Simulation summary

compound & symmetry & functional & mean atomic volume [Å3/atom] & lab value \\
\hline
K3Nb2V3O14 & P31m & r2SCAN & 14 & - \\
Zn4GaAl & P63/mmc & PBEsol & 15 & - \\
Bi2Te3 (bismuth telluride) & Immm & r2SCAN+rVV10 & 36 & Bi2Te3 (R-3m): volume 33.87 Å³/atom (diffraction) \\
InKO2 & R-3m & optB86b-vdW & 15 & - \\